First-principles data

With rev-vdW-DF2, we obtain for Al4Ga4Te3SeS4 (P3m1, trigonal) (-4.5% [11-20] uniaxial strain) (remark: doubtful) a m_h* (harmonic average over directions) of 0.255 m_e. With r²SCAN-L, we obtain for MgCu2-type Pt2Yb an atomic volume of 19 Å^3/atom. In the lab, it shows a volume of 17.90 Å³/atom (diffraction). With DFT-r2SCAN, we obtain for WNb3O6 (R3, rhombohedral) a calculated band gap of 0.0 eV. With DFT-HSE06, we obtain for SC16 gallium arsenide (-1% [110] uniaxial strain) a calculated band gap of 0.0 eV. As measured, unstrained GaAs (phase not stated) has a band gap of 1.4 eV (direct, absorption edge). With PET-OMat-S (machine-learned potential), we obtain for Pd6Se (R-3m, rhombohedral) a formation energy per atom of 0.0 eV/atom. Calculations on krypton (Fm-3m, cubic) with MVS yield an E_onset (α = 10 μm⁻¹) of 9.629 eV, a reflectivity at 589 nm of 2.193 %, a 589 nm refractive index of 1.348, an absorption index k at 589 nm of 0.000, a 193 nm refractive index of 1.419 and an absorption index k at 193 nm of 0.000. As measured, Kr (solid, Fm-3m) has a refractive index of 1.346 (at 546.1 nm, solid at the triple point). With DFT-PBEsol, we obtain for Hf2NiRh (P4/mmm) a bulk modulus of 179 GPa. Calculations on PbBa2S3 (P-3m1, trigonal) with r²SCAN+D3(BJ) yield a CBM effective mass of 0.39 m_e. With DFT-r2SCAN, we obtain for Al5Fe6Mn (Cmmm, orthorhombic) (remark: doubtful) a reflectivity at 589 nm of 49.74 %, a 589 nm refractive index of 3.236, an absorption index k at 589 nm of 2.795, a 193 nm refractive index of 2.063 and an absorption index k at 193 nm of 1.805. Calculations on AgInSc2Se4 (P2/m, monoclinic) with DFT-HSE06 yield a calculated band gap of 0.3 eV. Calculations on ZrAl2BaO6 (I-42m, tetragonal) with DFT-r2SCAN yield a CBM effective mass of 1.85 m_e. Calculations on Ag5Cu (Cmmm, orthorhombic) with EAM (force field) yield a lowest Γ-point phonon frequency excluding acoustic modes (imaginary reported as negative) of 96.86 cm^-1. With DFT (LDA), we obtain for Ti5N4 (I4/m) a density of electronic states g(E) within roughly 0.2 eV on either side of the Fermi level of 0.551 states/eV per atom. Calculations on Nb2ScO6 (P2_1, monoclinic) with MACE-MPA-0 (machine-learned potential) (remark: without LO-TO splitting) yield a highest optical phonon frequency at Γ of 631 cm^-1. With DFT-r2SCAN, we obtain for Sn4Rh (P3_121, trigonal) (+1% biaxial strain parallel to (11-20)) a lattice strain Δd/d_0 of the (11-20) planes of -0.827 %. With MACE-MPA-0 (machine-learned potential), we obtain for AlY8Sb3Te4 (R-3m, rhombohedral) a lowest Γ-point phonon frequency excluding acoustic modes (imaginary reported as negative) of 53.05 cm^-1. Calculations on FeMgC2O6 (R-3, rhombohedral) with DFT-PBEsol yield a largest on-site spin moment of 3.583 μ_B, a shear modulus (VRH average) of 50.57 GPa, a Young's modulus (Voigt–Reuss–Hill average) of 132.9 GPa, a C11 of 232.0 GPa, a C12 of 109.7 GPa and a C13 of 71.37 GPa. Calculations on β-NaFeO2-type zinc germanium nitride (+2% [001] uniaxial strain) with mBJ yield a CBM effective mass of 0.24 m_e. With PET-OMat-S (machine-learned potential), we obtain for VCu (P4/mmm) a formation energy per atom of 0.1 eV/atom. Calculations on Y4CdAuZn2 (Pmm2) (+2.25% biaxial strain in the (100) plane) with DFT-r2SCAN yield a longest Au–X distance (X = first-shell neighbor) of 3.154 angstrom and a lattice strain Δd/d_0 of the (100) planes of -2.298 %. Calculations on TaW3S4Se4 (Imm2) with HSE06+D3(BJ) yield an atomic volume of 18 Å^3/atom. With DFT-PBEsol, we obtain for AlInPSb (Pmmm, orthorhombic) (same cell size and shape as InGaPSb) a density of electronic states g(E) within roughly 0.2 eV on either side of the Fermi level of 0.501 states/eV per atom. Calculations on hexagonal strontium nickelate with DFT-r2SCAN yield a CBM effective mass of 1.37 m_e. With DFT-PBEsol, we obtain for SnHgCu2Te4 (I-4, tetragonal) a reflectivity at 589 nm of 37.81 %, a 589 nm refractive index of 3.325, an absorption index k at 589 nm of 1.637, a 193 nm refractive index of 1.274 and an absorption index k at 193 nm of 2.122.